Formula; Symmetry; Case; Functional; Remark; Result; observed
lithium gallium aluminum oxide Li2GaAlO4; Pc, no. 7; -; MACE-MPA-0+D3(BJ) (machine-learned potential); -; volume 10.6 Å³ per atom; -
lithium nickel vanadium oxide Li2NiV2O7; P2_1, no. 4; -; r2SCAN; -; largest spin moment on one atom 1.670 μB; -
cesium rubidium bromide Cs5RbBr6; P2/m, no. 10; -2.4% uniaxial strain along [100], other dimensions held; PBE; -; "energy relative to the unstrained cell 2.003 meV/atom; uniaxial stress, positive in tension -0.609 GPa"; -
BiSbSe2Te; R3m, no. 160; -; PET-OMat-S+D3(BJ) (machine-learned potential); -; bulk modulus 33 GPa; BiSbSe2Te (alloy, R-3m): bulk modulus 46.5 GPa (high-pressure X-ray diffraction)
HfSnS2Se2; Pm, no. 6; -; PBE+D3(BJ); -; formation energy -0.92 eV per atom; -
ε-FeSi; P2_13, no. 198; -; r2SCAN; -; "lattice constant a 4.405 Å; density 6.524 g/cm³; mean distance to the nearest neighbour 2.257 Å; shortest distance from Si to its first shell of neighbours 2.257 Å; longest distance from Si to its first shell of neighbours 2.730 Å"; a = 4.49 Å (cubic), density 6.1 g/cm³ (cubic, 298 K)
Zn4Se3Te; Cm, no. 8; -; PBEsol; -; mean electron effective mass 0.10 electron masses; -
In3GaP3As; Imm2, no. 44; Imm2 order with 50% unlike pairs; MACE-MPA-0+D3(BJ) (machine-learned potential); -; volume 25.1 Å³ per atom; -
PdSe2O5; C2/c; -; rev-vdW-DF2; -; volume 14.5 Å³ per atom; volume 14.49 Å³/atom (193 K, diffraction)
Pd-Ni compound PdNi3; Fm-3m, no. 225; -; SCAN; doubtful: it includes the strain energy of another functional's geometry; formation energy 0.14 eV per atom; -
barium strontium titanium oxide Ba2SrTi3O9; P4mm, no. 99; +1.6% biaxial strain in the (001) plane; rigid-ion Morse (force field); -; "energy relative to the unstrained cell 4.271 meV/atom; mean in-plane stress, positive in tension 3.323 GPa"; -
lanthanum ruthenium silicide LaRu3Si2; P6/mmm, no. 191; +1.2% biaxial strain in the (0001) plane; PBEsol; -; "lattice constant a 5.677 Å; lattice constant c 3.532 Å; density 8.394 g/cm³; mean distance to the nearest neighbour 2.554 Å; shortest distance from Si to its first shell of neighbours 2.409 Å; longest distance from Si to its first shell of neighbours 2.409 Å"; unstrained LaRu3Si2 (P6/mmm): a = 5.676, c = 3.558 Å (powder XRD at room temperature)
Ta4C3N; Fmm2, no. 42; +3.38% shear strain between [100] and [010]; PBEsol; -; "mean distance to the nearest neighbour 2.205 Å; shortest distance from N to its first shell of neighbours 2.206 Å; longest distance from N to its first shell of neighbours 2.273 Å"; -
ZrS2; P21/c; -2.4% biaxial strain in the (001) plane; MACE-MPA-0+D3(BJ) (machine-learned potential); -; "energy relative to the unstrained cell 10.69 meV/atom; mean in-plane stress, positive in tension -3.624 GPa"; -
indium gallium phosphide In2GaP3; I-4m2, no. 119; -; PET-OMAD-S (machine-learned potential); -; volume 23.6 Å³ per atom; -
MoSeTe; R3m; +1% biaxial strain in the (0001) plane; LDA; -; "energy relative to the unstrained cell 2.396 meV/atom; mean in-plane stress, positive in tension 1.846 GPa"; -
Cs2ClBr; P4/mmm, no. 123; +1.5% biaxial strain in the (001) plane; PBEsol; without LO-TO splitting; highest zone-center phonon frequency 87 cm⁻¹; -
KLiO8Cl2; R-3m, no. 166; at 5 GPa; PBE+D3(BJ); -; volume 11.6 Å³ per atom; -
2H delafossite CuAlO2; -; -; GW (G0W0@PBE); -; computed band gap 3.11 eV; -
ScInSiGeO7; P1, no. 1; -; PBEsol; -; longest distance from In to its first shell of neighbours 2.304 Å; -
Y2Sc2AlInN6; P2/m, no. 10; -; PBEsol; -; computed band gap 0.72 eV; -
manganese iron boride MnFeB8; P2/m, no. 10; -3% uniaxial strain along [001]; PBE; -; net magnetic moment 0.04 μB per atom; -
Mo2Se3Te; P3m1, no. 156; +2.4% biaxial strain in the (0001) plane, other dimensions held; PBE+D3(BJ); -; "hole mass (harmonic mean over directions) 0.963 m_e; energy relative to the unstrained cell 14.40 meV/atom; mean in-plane stress, positive in tension 4.556 GPa"; -
MnSe2; Pnma; -; PBEsol; -; "density of states within about 0.4 eV of the Fermi level 0.547 states/eV per atom; largest spin moment on one atom 2.432 μB"; MnSe2 (pyrite, Pa-3): ordered moment 5 μB (for Mn)